{"compound": "(010)-oriented monoclinic ordered Ga0.5Al0.5N surface", "space_group": "No. 8", "system": "7.9-Å-thick slab", "method": "GGA-PBE", "surface energy [J/m2]": 1.94}
{"compound": "hexagonal Re2N", "space_group": "No. 194", "method": "revPBE", "remark": "doubtful: it includes the strain energy of another functional's geometry", "energy of formation [eV/atom]": -0.01, "experiment": "Re2N (phase not stated): formation enthalpy 1 kcal/mol (298 K)"}
{"compound": "Sr2PdO3", "space_group": "Immm", "system": "(010) surface, 7.9 Å film", "method": "HSE06", "calculated smallest direct gap [eV]": 1.533}
{"compound": "trigonal ordered Bi2Se0.5S0.5", "space_group": "No. 164", "system": "Te(S), 1-in-6 replacement", "method": "PBE+D3", "density of states within about 0.4 eV of the Fermi level [states/eV per atom]": 0.428}
{"compound": "(100)-oriented monoclinic TaNO surface", "space_group": "No. 12", "system": "18.6-Å-thick slab", "method": "HSE06@PBE", "ionization energy [eV]": 7.64}
{"compound": "B20 CoSi", "method": "GGA-PBE", "energy of formation [eV/atom]": -0.59, "experiment": "formation enthalpy -100 kJ/mol (298 K)"}
{"compound": "(11-20)-oriented trigonal GaCuPtAs surface", "space_group": "No. 156", "system": "7.6-Å-thick slab", "method": "GGA-PBE", "remark": "doubtful: it includes the strain energy of another functional's geometry", "surface energy [J/m2]": 0.69}
{"compound": "MoSeTe", "space_group": "P63mc", "system": "sheet, 1 layer", "method": "PET-OMat-S+D3(BJ) (machine-learned potential)", "cleavage energy [J/m2]": 0.60}
{"compound": "La4Mg3Zn", "space_group": "Im-3m", "method": "PET-MAD-S 1.6 (machine-learned potential)", "bulk modulus [GPa]": 34}
{"compound": "TiSi2", "system": "(001)-oriented film, around 8 angstroms thick, outermost titanium swapped out for zirconium", "method": "LDA", "density of states within about 0.2 eV of the Fermi level [states/eV per atom]": 0.537}
{"compound": "(110)-oriented tetragonal Zr2HfCN2 surface", "space_group": "No. 107", "system": "6.9-Å-thick slab", "method": "GGA-PBE", "surface energy [J/m2]": 1.44}
{"compound": "SnGe", "space_group": "R-3m", "system": "(11-20) surface, 4.4 Å film, hydrogen-capped", "method": "GGA-PBE", "electron affinity [eV]": 3.63}
{"compound": "ZrMoN2", "space_group": "P-6m2", "system": "W substituting for Mo, 8.33% W", "method": "r²SCAN", "lattice constant a [Å]": 3.641, "lattice constant c [Å]": 4.464, "mean distance from the doped site to its 5 nearest neighbours [Å]": 2.104, "change in volume per atom [%]": -0.024}
{"compound": "rhombohedral ordered PdTe1.25Se0.75", "space_group": "No. 146", "method": "GGA-PBEsol", "volume [Å³/atom]": 22.0}
{"compound": "rock-salt NbC", "space_group": "Fm-3m", "method": "GGA-PBE", "volume [Å³/atom]": 11.3, "experiment": "volume 11.16 Å³/atom (diffraction)"}
{"compound": "t-ZrO2", "system": "Nb(Zr), 25% Nb-doped, under -0.5% (001) epitaxial strain", "method": "TASK", "calculated widest gap near the Fermi level [eV]": 3.592, "calculated gap between filled and empty levels [eV]": 0.194, "experiment": "undoped ZrO2 (tetragonal, P42/nmc): band gap 5.8 eV"}
{"compound": "Ga2LuAlO6", "space_group": "R3", "method": "GGA-PBEsol", "bulk modulus [GPa]": 197}
{"compound": "(001)-oriented orthorhombic CsI3 surface", "space_group": "No. 62", "system": "5.0-Å-thick slab", "method": "r²SCAN", "mean distance to the nearest neighbour [Å]": 3.155, "distance between the film's outermost nuclei [Å]": 5.031, "shortest distance between two atoms [Å]": 2.850}
{"compound": "orthorhombic ZrGeO4", "space_group": "No. 65", "method": "LDA", "volume [Å³/atom]": 10.8, "experiment": "ZrGeO4 (I41/a): volume 10.41 Å³/atom (diffraction)"}
{"compound": "spinel Mg2SiO4", "system": "Vac(Si)^{0}, 56-atom supercell, referenced to the pure elements", "method": "GGA-PBEsol", "remark": "doubtful: it includes the strain energy of another functional's geometry", "defect formation energy [eV]": 16.25}
{"compound": "monoclinic ordered ZrSnS2.5Se1.5", "space_group": "No. 8", "system": "Cl(S) (site 2 of 3), 1-in-10 replacement", "method": "GGA-PBEsol", "substitution energy [eV]": -1.01}
{"compound": "(110)-oriented 3C-AlN surface", "system": "7.7-Å-thick slab", "method": "MS2", "remark": "doubtful: it includes the strain energy of another functional's geometry", "surface energy [J/m2]": 2.51}
{"compound": "HfPtSe3Te", "space_group": "Pm", "system": "I substituting for Se (site 1 of 3), 16.7% I", "method": "r2SCAN+D3(BJ)", "lattice constant a [Å]": 6.316, "lattice constant b [Å]": 3.808, "lattice constant c [Å]": 6.325, "mean distance from the doped site to its 3 nearest neighbours [Å]": 2.847, "change in volume per atom [%]": 4.927}
{"compound": "(001)-oriented α-cristobalite SiO2 surface", "space_group": "No. 92", "system": "8.7-Å-thick slab", "method": "LDA", "calculated band gap [eV]": 4.41, "experiment": "SiO2 (P3221): optical gap 8.5 eV (the onset of absorption, not the exciton's peak, at 80 K, by optical absorption, on a single crystal)"}